Calculated properties

formula & space group & theory & remark & result & expt. \\
\hline
hexagonal Cu1 Ni4 Tb1 & P-6m2 & DFT (r2SCAN) & 4f levels left out & calculated band gap E$_{g}$ 0.00 eV & - \\
HfPd$_{6}$Pb & P4/mmm & DFT (r2SCAN) & - & density 13.01 g cm⁻³; formation energy ΔE$_{cp}$ relative to the most competing phases -3 meV atom⁻¹; cohesive energy of the solid 4.83 eV/atom; Fermi-level density of states 0.17 per eV per atom & - \\
NaAu$_{2}$Zn$_{3}$ & P6/mmm & DFT (r2SCAN) & - & density 9.38 g cm⁻³; formation energy ΔE$_{cp}$ relative to the most competing phases 32 meV atom⁻¹; cohesive energy of the solid 2.32 eV/atom; Fermi-level density of states 0.36 per eV per atom & - \\
Mo$_{3}$Zn$_{2}$C & P4$_{1}$32 & DFT (r2SCAN) & - & net spin moment 0.00 Bohr magnetons per atom & - \\
ordered W$_{0.25}$Mo$_{0.75}$Se$_{2}$ & P$\bar{6}$m2 & r2SCAN with spin-orbit coupling & - & valence-band-edge spin splitting calculated with r²SCAN 0.000 meV; linear spin-splitting coefficient at the valence band maximum (r2SCAN) 0.00 eV Å; Rashba character of the spin texture around the valence band maximum in r²SCAN 0.00 %; r2SCAN spin splitting at the conduction band minimum 17 meV; valley splitting Δ$_{v}$ of the valence band edge at the r²SCAN level 0.000 meV & - \\
GdBiS$_{3}$ & R3c & r2SCAN+rVV10 & the magnetic order is undecided & net spin moment 0.00 Bohr magnetons per atom & - \\
LiFe$_{47}$Ge$_{16}$ & I4/mmm & DFT (r2SCAN) & - & mean atomic volume 12.3 Å3/atom & - \\
Y$_{4}$N$_{3}$ & R$\bar{3}$m & r2SCAN+D4 & - & bulk modulus K 116 GPa & - \\
BiSc$_{3}$S$_{6}$ & Pnma & r2SCAN+rVV10 & - & effective electron mass m$_{n}$* in the direction of lowest mass 1.13 m_0; m*$_{e}$ along the heaviest axis 5.08 m_0; energy separation to the next conduction band at the CBM 0.00 eV; minimum CB to CB+1 separation ΔE$_{min}$ around the CBM 0.00 eV; energy separation between the CBM and the opposite-spin conduction band edge 0.00 eV; minimum eigenvalue of the hole effective-mass tensor 0.91 m_0 & - \\
ScPtAl & Pnma & r2SCAN, Reuss's bound at 300 K & - & Reuss bulk modulus K$_{R}$ at room temperature (r2SCAN) 128.8 GPa & - \\
Ba3CuZn3 & C2/m & r2SCAN+rVV10 & - & mean atomic volume 29.8 Å3/atom & - \\
Al$_{2}$BiP & I$\bar{4}$2d & HSE06 with spin-orbit coupling & - & HSE06 band gap including spin-orbit coupling 1.16 eV; spin-orbit split-off energy Δ$_{SO}$ (HSE06) 1.273 eV; HSE06 spin splitting at the valence band maximum 5 meV; linear spin-splitting coefficient at the valence band maximum (HSE06) 0.23 eV Å; Rashba contribution to the spin texture at the valence band edge (HSE06) 0.00 %; HSE06 share of the spin texture along one axis near the VBM 50 % & - \\
HfNiGa & P$\bar{6}$2m & DFT (r2SCAN) & - & mean atomic volume 15.1 Å3/atom & - \\
ZnBeTe$_{2}$ & P$\bar{4}$m2 & derived from a search for surface states (r2SCAN) & may differ on a face or cut of like energy & bulk bandgap retention at the surface with a semilocal functional 94 % & - \\
HfMn$_{6}$GaGe$_{5}$ & P$\bar{6}$m2 & DFT (r2SCAN) & - & largest atomic magnetic moment 2.44 μB; μ$_{0M}$ 0.00 T; spin polarization ratio at the Fermi energy (absolute value) 0.00 %; ferromagnetic stabilization energy relative to the lowest competing magnetic order -9 meV per magnetic atom & - \\
CuHg2AlS4 & I-4 & DFT (r2SCAN) & - & hydrogenic donor binding energy 6.0 meV; effective donor Bohr radius a$_{D}$ 74.3 Å; effective static dielectric constant seen by a point charge 16.2 & - \\
Sr$_{2}$CuF$_{6}$(510) surface & Cmce & r2SCAN+rVV10 & - & E$_{vac}$ − E$_{VBM}$ (semilocal DFT) 6.03 eV; electron affinity (semilocal DFT) 4.59 eV & - \\
wurtz-stannite Li$_{2}$CdSnS$_{4}$ & - & hybrid DFT (HSE06) & - & calculated minimum direct energy gap 3.07 eV; calculated band gap including spin-orbit coupling 3.05 eV & optical gap = 3.26 eV (diffuse-reflectance spectroscopy), band gap = 3.26 eV (powder, diffuse reflectance) \\
nickel chromate & Cmcm & DFT (r2SCAN) & - & elongation ratio of the Wulff shape 1.16; flatness of the equilibrium crystal shape 1.4; Wulff area fraction of the main facet family 45 %; average surface energy of the equilibrium crystal shape 0.69 J/m^2; ΔE$_{f}$ (5 nm particle) -1.588 eV/atom; equilibrium crystal shape (ECS) sphericity Ψ 0.91 & - \\
layered α-lithium aluminate & - & G0W0 with the Bethe-Salpeter equation (from r2SCAN) & estimated for the indirect exciton, with the direct one at 9.48 eV & calculated optical energy gap from BSE on top of G0W0 9.37 eV & - \\
Ba$_{7}$Zn$_{8}$W(CO$_{3}$)$_{8}$F$_{16}$ & P1 & hybrid DFT (HSE06) & - & calculated band gap E$_{g}$ 2.72 eV & - \\
TlGaSe2 & I4/mcm & DFT (r2SCAN) & - & E$_{form}$ -0.68 eV/atom & - \\
Cu2B2Se3S & C2 & DFT (r2SCAN) & - & mean atomic volume 16.1 Å3/atom & - \\
barium orthogermanate & Pna2$_{1}$ & DD-r2SCANH with spin-orbit coupling & - & calculated band gap E$_{g}$ 7.35 eV & - \\